Computed values

OFR2 run on rock-salt titanium carbide finished: density = 4.94 g/cm³, states at Fermi level = 0.13 per eV per atom [experiment: density = 4.94 g/cm³ (fcc)]
r2SCAN run on V2O3 (Ia-3), (111) surface (remark: may be polar) finished: surface energy = 1.14 J/m2
r2SCAN run on calcium iron hydride (Ca2FeH6) (Fm-3m, cubic) finished: energy to give off H2 = 1.42 eV per molecule, mass that the first step gives off as H2 = 1.42 %
HSE06, on r2SCAN's cells run on Na2CN2 (C2/m) finished: slope of the HSE06 band gap with pressure = 159 meV per GPa, HSE06 gap's slope with the logarithm of the volume = -7.33 eV
r2SCAN run on BaAu2Cd5 (Immm, orthorhombic), (100) surface plane finished: surface energy = 0.67 J/m2
r2SCAN+rVV10 run on Cd3ZnTe4 (I-42m), (110) surface finished: surface energy = 0.39 J/m2
r2SCAN run on Ti6MnRu5 (Immm, orthorhombic) finished: bulk modulus = 224 GPa
DD-r2SCANH with spin-orbit coupling run on wolframite-type magnesium tungstate (P2/c, monoclinic) finished: computed band gap = 5.86 eV [experiment: band gap = 4.06 eV (wolframite, direct, optical absorption)]
r2SCAN run on hessite (silver telluride) finished: density = 8.25 g/cm³, energy above competing phases = 8 meV/atom, cohesive energy = 2.76 eV/atom, states at Fermi level = 0.01 per eV per atom [experiment: density = 8.4 g/cm³ (hessite), cohesive energy = 2.82 eV per atom (heats of formation)]
r2SCAN run on TaFePd6 (P4/mmm, tetragonal), (101) surface plane finished: surface energy = 2.00 J/m2
r2SCAN run on MgIn2C2 (P-3m1, trigonal) finished: computed gap's slope with the logarithm of the volume = -4.18 eV, gap's slope with pressure = 46.2 meV per GPa, computed least direct gap's slope with the logarithm of the volume = -4.18 eV
r2SCAN run on Fe4Pt (I4/mmm, tetragonal), (110) surface plane finished: surface energy = 2.21 J/m2
r2SCAN run on La3AlS6 (Cmc21) finished: formation energy = -2.23 eV/atom
r2SCAN run on KNa(OH)2 (P21/m) finished: bulk modulus = 28 GPa
r2SCAN+rVV10 run on BeGeP2 (I-42d) finished: volume = 17.4 Å³/atom
r2SCAN+rVV10 run on Cd3ZnSe4 (P-43m) finished: magnetic moment = 0.00 μB/atom
diffusion Monte Carlo on cohesion (with LDA's fixed nodes, against r2SCAN+rVV10) run on orthorhombic silicon diselenide (Ibam, orthorhombic) finished: correction by diffusion Monte Carlo to the cohesive energy = -0.11 eV per atom
r2SCAN+rVV10 run on MgInGaSe4 (I-4) finished: volume = 26.4 Å³/atom
HSE06 run on YS2 (P21/c) finished: computed least direct gap = 1.99 eV
r2SCAN run on LiSr4B3N6 (Im-3m) finished: magnetic moment = 0.00 μB/atom
r2SCAN run on half-Heusler NbCoSb, (110) surface plane finished: work function = 4.30 eV
r2SCAN run on NdNi2Bi2 (P4/nmm), (211) surface, no spin (remark: perhaps lowered by a distortion) finished: surface energy = 0.69 J/m2
r2SCAN run on ScPt2B (P6222, hexagonal) finished: magnetic moment = 0.00 μB/atom
r2SCAN run on TiCoPt (P4/nmm) finished: formation energy = -0.58 eV/atom
r2SCAN run on MgVO3 (Cmcm) finished: volume = 13.8 Å³/atom [experiment: MgVO3 (Cmmm): volume = 13.88 Å³/atom (diffraction)]
r2SCAN run on cubic Laves phase CaPt2 finished: magnetic moment = 0.00 μB/atom
r2SCAN+U run on K2CeMnO4 (P2/m) finished: computed band gap = 1.62 eV
r2SCAN run on Na3ScCl6 (P21/c, monoclinic), (010) surface plane finished: ionization potential = 7.64 eV
the RPA on formation and cohesion (on r2SCAN's orbitals) run on InGeSe (R-3m, rhombohedral) finished: cohesive energy by the RPA = 3.31 eV per atom, formation energy by the RPA = -0.408 eV per atom
r2SCAN run on La2Co2O3S2 (I4/mmm, tetragonal), (103) surface plane finished: surface energy = 0.78 J/m2
HSE06 run on kesterite-type Ag2ZnGeS4 finished: computed band gap = 2.17 eV [experiment: Ag2ZnGeS4 (tetragonal, I-42m): band gap = 2.5 eV]
r2SCAN+U run on KV3O7 (Pmmn) finished: volume = 14.9 Å³/atom